Simulation summary

CsLiH₄N₂ (space group #6)
functional: PET-OMAD-S (machine-learned potential)
remark: without LO-TO splitting
highest-frequency Γ mode without LO–TO splitting: 3410 cm⁻¹

La₄S₂TeSeH₄ (space group #12)
functional: r2SCAN meta-GGA
remark: without LO-TO splitting
highest-frequency Γ mode without LO–TO splitting: 1061 cm⁻¹

Co₅Al₄Ge (space group #123)
functional: BEEF-vdW
remark: without LO-TO splitting
highest-frequency Γ mode without LO–TO splitting: 367 cm⁻¹

AlB₄P₄Sb (space group #82)
functional: r2SCAN meta-GGA
remark: without LO-TO splitting
highest-frequency Γ mode without LO–TO splitting: 725 cm⁻¹

KInC₂O₆ (space group #148), biaxially strained by +1.6% in the (0001) plane, cell otherwise fixed
functional: DFT (PBEsol)
remark: without LO-TO splitting
highest-frequency Γ mode without LO–TO splitting: 1383 cm⁻¹

BaTiN₂ (space group #129)
functional: PET-OMAD-S (machine-learned potential)
remark: without LO-TO splitting
highest-frequency Γ mode without LO–TO splitting: 764 cm⁻¹

barium aluminum tantalate (space group #225), uniaxial strain ∥ [001]: +1%
functional: r2SCAN meta-GGA
remark: without LO-TO splitting
highest-frequency Γ mode without LO–TO splitting: 782 cm⁻¹

HfTaPt₄ (space group #47)
functional: HSE06 hybrid DFT
remark: without LO-TO splitting
highest-frequency Γ mode without LO–TO splitting: 184 cm⁻¹

CrB-type vanadium monoboride (space group #63)
functional: AM05
remark: without LO-TO splitting
highest-frequency Γ mode without LO–TO splitting: 813 cm⁻¹

gallium oxychloride (space group #11)
functional: HSE06+D3
remark: doubtful: it relaxed to a cell whose proportions differ from the given one's by over 8%; without LO-TO splitting
highest-frequency Γ mode without LO–TO splitting: 696 cm⁻¹

Hf₃VN₄ (space group #47)
functional: DFT (PBEsol)
remark: without LO-TO splitting
highest-frequency Γ mode without LO–TO splitting: 594 cm⁻¹

Na₂TiTeO₆ (space group #146)
functional: DFT (PBEsol)
remark: without LO-TO splitting
highest-frequency Γ mode without LO–TO splitting: 670 cm⁻¹

zinc-blende ZnSe (space group F-43m), +0.75% uniaxial strain along [110]
functional: LDA+U
remark: without LO-TO splitting
highest-frequency Γ mode without LO–TO splitting: 219 cm⁻¹
experimental value: unstrained ZnSe (zinc blende, F-43m): highest zone-centre phonon 205 cm⁻¹ (powder, 300 K, Raman scattering)

CuAu-ordered copper indium sulfide, +3% biaxial strain parallel to (110)
functional: DFT-LDA
remark: without LO-TO splitting
highest-frequency Γ mode without LO–TO splitting: 309 cm⁻¹
experimental value: unstrained CuInS2 (I-42d): highest zone-centre phonon 328 cm⁻¹ (infrared spectroscopy)

stannite Cu2CdSiTe4 (space group I-42m), -3% uniaxial strain along [100]
functional: PET-MAD-S 1.6 (machine-learned potential)
remark: without LO-TO splitting
highest-frequency Γ mode without LO–TO splitting: 347 cm⁻¹

Cu2CdGeSeTe3 (space group Cm), +0.75% biaxial strain in the (001) plane
functional: MACE-MPA-0 (machine-learned potential)
remark: without LO-TO splitting
highest-frequency Γ mode without LO–TO splitting: 208 cm⁻¹

cadmium hexafluorozirconate (space group #225), at a pressure of 16 GPa
functional: DFT (PBEsol)
remark: without LO-TO splitting
highest-frequency Γ mode without LO–TO splitting: 788 cm⁻¹

OBr₂ (space group #141)
functional: r2SCAN+D3(BJ)
remark: without LO-TO splitting
highest-frequency Γ mode without LO–TO splitting: 517 cm⁻¹

CoNi₈ (space group #139)
functional: EAM (force field)
remark: without LO-TO splitting
highest-frequency Γ mode without LO–TO splitting: 275 cm⁻¹

SrYPb4 (space group I-4m2)
functional: r2SCAN meta-GGA
remark: without LO-TO splitting
highest-frequency Γ mode without LO–TO splitting: 127 cm⁻¹

CuHgGaTe₃ (space group #8)
functional: r2SCAN meta-GGA
remark: without LO-TO splitting
highest-frequency Γ mode without LO–TO splitting: 210 cm⁻¹

HfTa₂N (space group #129), at a pressure of 2 GPa
functional: DFT (PBEsol)
remark: without LO-TO splitting
highest-frequency Γ mode without LO–TO splitting: 585 cm⁻¹

CuCd₂Zn₃O₆ (space group #146)
functional: PET-OMat-S (machine-learned potential)
remark: without LO-TO splitting
highest-frequency Γ mode without LO–TO splitting: 495 cm⁻¹

Cd5OS4 (space group I-4m2)
functional: PET-OMAD-S (machine-learned potential)
remark: without LO-TO splitting
highest-frequency Γ mode without LO–TO splitting: 357 cm⁻¹

W₂IrPt (space group #65)
functional: PET-OMat-S (machine-learned potential)
remark: without LO-TO splitting
highest-frequency Γ mode without LO–TO splitting: 190 cm⁻¹

spinel MgTi₂O₄
functional: HSEsol
remark: without LO-TO splitting
highest-frequency Γ mode without LO–TO splitting: 656 cm⁻¹

K2NiF4-type barium orthostannate, uniaxial strain ∥ [110]: +1%
functional: r2SCAN meta-GGA
remark: without LO-TO splitting
highest-frequency Γ mode without LO–TO splitting: 593 cm⁻¹

YLu3Zr2P6 (space group Amm2), +1.5% biaxial strain in the (010) plane, other dimensions held
functional: PET-OMAD-S (machine-learned potential)
remark: without LO-TO splitting
highest-frequency Γ mode without LO–TO splitting: 338 cm⁻¹

In₂Al₃As₃P₂ (space group #160), +0.5% biaxial strain parallel to (0001)
functional: r2SCAN meta-GGA
remark: without LO-TO splitting
highest-frequency Γ mode without LO–TO splitting: 448 cm⁻¹

Cu₂ZnBr₄ (space group #111), at a pressure of 4.5 GPa
functional: PET-OMAD-S (machine-learned potential)
remark: without LO-TO splitting
highest-frequency Γ mode without LO–TO splitting: 235 cm⁻¹

Pb7SSe5Te (space group R3m)
functional: PET-OMat-S (machine-learned potential)
remark: without LO-TO splitting
highest-frequency Γ mode without LO–TO splitting: 190 cm⁻¹

Ge₃C (space group #166), +1.6% biaxial strain parallel to (0001)
functional: MACE-MPA-0 (machine-learned potential)
remark: without LO-TO splitting
highest-frequency Γ mode without LO–TO splitting: 498 cm⁻¹